DFT results

Compound, Space group, System, experimental value, Method, Remark, Result
Ni6BSi2, "P-62m, no. 189", "(0001) biaxial strain, ε∥ = +1%, ε⊥ = 0", -, PBE, -, mean nearest-neighbor separation 2.251 angstrom; smallest first-neighbour distance of nickel 2.079 angstrom; longest center-to-vertex distance in the Ni coordination polyhedron 2.855 angstrom
C14 TiZn2, -, -, -, r2SCAN, doubtful, "near-Fermi-level density of states (DOS, window half-width ≈ 0.4 eV) 1.035 states/eV per atom"
CsCNS, "Pnma, no. 62", (001)-plane biaxial strain: +0.5%, -, PBE+D3(BJ), -, harmonic mean of the directional hole effective masses 4.865 m_0
GdCo9Si4, "I4/mcm, no. 140", -, -, PBE+U, -, largest atomic spin magnetic moment 6.930 Bohr magnetons
Cd4SSeTe2, P3m1, -, -, PET-OMAD-S (machine-learned potential), -, cell volume per atom 30 Å³ per atom
LaYSc2O6, "Cm, no. 8", under uniaxial strain of +2.25% in the [100] direction, -, HSE06, -, theoretical electronic band gap 4.9 eV
Zr2HfSe6, "P-3m1, no. 164", -, -, PBE, -, mass density 6.476 g/cm3; mean nearest-neighbor separation 2.840 angstrom; cell length a 4.654 angstrom; c-axis length 11.41 angstrom; avg. NN distance at the Se site (4 neighbors) 2.851 angstrom
In3GaN4, "P3m1, no. 156", -, -, GFN1-xTB (tight binding), -, cell volume per atom 16 Å³ per atom
tetragonal PbTiO3, -, under uniaxial strain of +2.4% in the [100] direction, "unstrained PbTiO3 (tetragonal, P4mm): highest zone-centre phonon 794 cm⁻¹ (single crystal, A1(LO3) mode, Raman)", PBE, without LO-TO splitting, highest-frequency Γ mode without LO–TO splitting 747 cm⁻¹
Cr3MnSi4, R3, -, -, MACE-MPA-0 (machine-learned potential), -, cell volume per atom 12 Å³ per atom
Hg2SSe, "Pmc2_1, no. 26", -, -, WC, -, theoretical electronic band gap 0.0 eV
WMoSTe3, "P3m1, no. 156", (0001)-plane biaxial strain: +2.4%, -, rev-vdW-DF2, -, ε⊥ (normal to the (0001) plane) -1.312 %
4H-SnS2, -, -, "band gap 2.22 eV (4-layer polytype, optical absorption)", HSEsol, -, theoretical electronic band gap 1.9 eV
TiMoN2, P63/mmc, at 12 GPa, -, PBEsol, -, cell volume per atom 9 Å³ per atom
SnSiO4, "C2, no. 5", -, -, r2SCAN, -, electron effective mass m* 0.62 m_0
Bi2FeAlO6, "R3, no. 146", under uniaxial strain of +2% in the [0001] direction, -, PBE, doubtful, theoretical electronic band gap 1.1 eV
CdZnO2, P-4m2, +1.5% uniaxial strain along [100], -, r2SCAN+rVV10, -, strain energy 0.656 meV atom⁻¹; σ_uniaxial (tensile > 0) 1.104 GPa
GaAl2N2As, Imm2, -, -, MACE-MPA-0 (machine-learned potential), -, ΔHf -0.7 eV per atom
CaH12O6Br2, P321, +0.5% uniaxial strain along [0001], unstrained CaH12O6Br2 (P321): volume 11.04 Å³/atom (diffraction), MACE-MPA-0 (machine-learned potential), -, cell volume per atom 11 Å³ per atom
PbRuO4, "Cmmm, no. 65", at p = 12 GPa, -, PBE, -, cell length a 6.678 angstrom; unit cell dimension b 6.648 angstrom; c-axis length 3.256 angstrom; mass density 8.551 g/cm3; mean nearest-neighbor separation 1.991 angstrom; smallest first-neighbour distance of lead 2.153 angstrom
RuRh, "C2, no. 5", at p = 16 GPa, -, PBEsol, -, cell volume per atom 13 Å³ per atom
PbCdSeTe, R3m, -0.8% uniaxial strain along [0001], -, LDA, -, cell volume per atom 27 Å³ per atom
Sn5Te4, "I4/mmm, no. 139", -, -, MACE-MPA-0 (machine-learned potential), -, ΔHf -0.1 eV per atom
GeSiO4, "P2_1/c, no. 14", under uniaxial strain of +2% in the [001] direction, -, PBE, -, cell length a 5.195 angstrom; unit cell dimension b 4.333 angstrom; c-axis length 5.271 angstrom; mass density 5.093 g/cm3; mean nearest-neighbor separation 1.800 angstrom; smallest first-neighbour distance of silicon 1.762 angstrom